Calculated properties

Q: What does r2SCAN give for the (010) Ti5O7 surface (C2/m, #12)?
A: The electron work function is 2.62 eV.

Task: estimate the r2SCAN+U result for V2B2O5 (P2_1/c, #14).
Answer: cell volume per atom 10.1 Å^3/atom

Task: estimate the r2SCAN result for the (20-1) KBC2O6 surface (C2, #5).
Answer: specific surface energy 0.58 J/m2

Task: estimate the r2SCAN result for SmCrCoSi2 (P4/nmm, #129) (remark: 4f levels left out).
Answer: calculated bandgap 0.00 eV

Q: What does r2SCAN give for SrNiPd4 (P-6m2, #187)?
A: The volumetric mass density is 8.80 g/cm3, the decomposition energy ΔEd (compound minus competing phases) is 75 meV per atom, the cohesive energy per atom is 4.10 eV per atom and the D(EF) is 0.60 per eV per atom.

Q: What does r2SCAN+rVV10 give for BeTiSe3 (Cmcm)?
A: The cell volume per atom is 21.8 Å^3/atom.

Task: estimate the r2SCAN result for LaAuRuO4 (Pmc21).
Answer: cell volume per atom 13.8 Å^3/atom

Q: What does r2SCAN give for VCrGe2 (C2/m, #12)?
A: The calculated bandgap is 0.00 eV.

In the lab, GeO2 (P42/mnm) shows a density of 6.2777 g/cm³ (rutile, 298 K, X-ray density) and a cohesive energy of 340.9 kcal/mol (rutile).
Q: What does r2SCAN give for tetragonal GeO2?
A: The volumetric mass density is 6.22 g/cm3, the decomposition energy ΔEd (compound minus competing phases) is -472 meV per atom and the cohesive energy per atom is 5.00 eV per atom.

Task: estimate the the learned potential PET-MAD, at its own relaxed structure and not DFT's result for BeP (P42/mnm).
Answer: V0 (MLIP-relaxed structure) 14.29 Å^3/atom, E_f (MLIP energies, MLIP-relaxed geometries) -0.361 eV per atom and ΔE_MLIP vs. competing phases (all phases MLIP-relaxed) -1 meV per atom

Experiment gives BaS (Fm-3m) a bulk modulus of 39.42 GPa (powder).
Q: What does r2SCAN give for rock-salt BaS (Fm-3m)?
A: The incompressibility is 45 GPa.

Task: estimate the r2SCAN result for FeIn2Te4 (Cm, #8).
Answer: calculated bandgap 0.48 eV

Task: estimate the r2SCAN result for AgMgF4 (Cc, #9).
Answer: largest atomic magnetic moment 0.56 μB, volume magnetization μ0M 0.00 T and magnetic energy difference ΔE = E_other − EFM (lowest-energy other order) -16.1 meV per magnetic atom

Task: estimate the r2SCAN+DMFT at 600 K with a fixed double counting, paramagnetic result for Co2PtCu2 (Pmma, #51).
Answer: calculated paramagnetic-phase band gap from dynamical mean-field theory 0.0 eV, largest instantaneous local magnetic moment along one axis from DMFT 1.61 μB and largest PM-state long-lived site magnetic moment along one axis calculated with DMFT 0.83 μB

Task: estimate the r2SCAN result for Mg2Al2O5 (C2/m, #12).
Answer: E_f -3.15 eV per atom

Task: estimate the r2SCAN result for NaNi3Al4O12 (Amm2, #38).
Answer: E_f -2.11 eV per atom

Q: What does r2SCAN give for Nb3N (Cmcm)?
A: The E_f is -0.57 eV per atom.

Q: What does r2SCAN+U+rVV10 give for Bi2FePdO6 (P2_1/c, #14)?
A: The E_f is -1.22 eV per atom.

Task: estimate the r2SCAN result for MnAl2VS5 (P2/m, #10).
Answer: largest atomic magnetic moment 4.26 μB, volume magnetization μ0M 0.00 T and magnetic energy difference ΔE = E_other − EFM (lowest-energy other order) -103 meV per magnetic atom

Task: estimate the r2SCAN result for Li2Ru2B3 (I4/mmm).
Answer: E_f 0.08 eV per atom

Task: estimate the r2SCAN result for YRhH6 (R-3m, #166).
Answer: E_f -0.41 eV per atom

Q: What does r2SCAN+rVV10 give for WMoS8 (P1, #1) (metal: Na)?
A: The reductive stability limit versus sodium metal is 2.15 V and the specific capacity for the first step of reduction by sodium is 80 mAh/g.

Q: What does HSE06 give for Ba2Sr2MnFeTa2O12 (C2/m, #12)?
A: The calculated bandgap is 2.11 eV.

Q: What does r2SCAN+rVV10 give for CrIr2O7 (P4/nmm, #129)?
A: The cell volume per atom is 12.0 Å^3/atom.

Q: What does r2SCAN give for ScWB4 (Cmmm, #65)?
A: The magnetization M is 0.00 Bohr magnetons per atom.

Q: What does r2SCAN give for BaNb2Co2As4 (P-6m2, #187)?
A: The E_f is -0.55 eV per atom.

Task: estimate the r2SCAN result for Cr6TeO12 (R-3).
Answer: largest atomic magnetic moment 2.20 μB, volume magnetization μ0M 0.84 T, Fermi-level spin polarization magnitude 100 % and magnetic energy difference ΔE = E_other − EFM (lowest-energy other order) 30 meV per magnetic atom

Q: What does r2SCAN give for Zr3Co3GeSi2 (P-62m, #189)?
A: The magnetization M is 0.00 Bohr magnetons per atom.

Experiment gives UPt3 (P63/mmc) a volume of 17.62 Å³/atom (diffraction).
Q: What does r2SCAN give for UPt3 (Pm-3m, #221)?
A: The cell volume per atom is 17.9 Å^3/atom.

Q: What does r2SCAN give for LiAlW2N4 (Pnnm, #58)?
A: The volumetric mass density is 10.49 g/cm3, the decomposition energy ΔEd (compound minus competing phases) is -59 meV per atom and the cohesive energy per atom is 6.07 eV per atom.

Task: estimate the r2SCAN result for ZrNbSi2 (P2_1/c, #14).
Answer: volumetric mass density 6.00 g/cm3, decomposition energy ΔEd (compound minus competing phases) 68 meV per atom, cohesive energy per atom 6.16 eV per atom and D(EF) 0.32 per eV per atom

Task: estimate the r2SCAN result for Ba4SnC3 (P2_1/m, #11).
Answer: magnetization M 0.00 Bohr magnetons per atom